As4BeGe2Zn (I-4), +0.5% uniaxial strain along [110] | HSE | volume 21.3 Å³ per atom
BiGaInN (Pm) | GGA-PBEsol | volume 21.2 Å³ per atom
SnTi2 (P63/mmc), -3% biaxial strain in the (0001) plane | HSE12 | volume 17.0 Å³ per atom [lab value: unstrained SnTi2 (P63/mmc): volume = 17.81 Å³/atom (diffraction)]
GeO8Zr3 (I-42m), -2% biaxial strain in the (110) plane | PET-MAD-S 1.6 (machine-learned potential) | volume 10.7 Å³ per atom [lab value: unstrained GeO8Zr3 (I-42m): volume = 10.91 Å³/atom (diffraction)]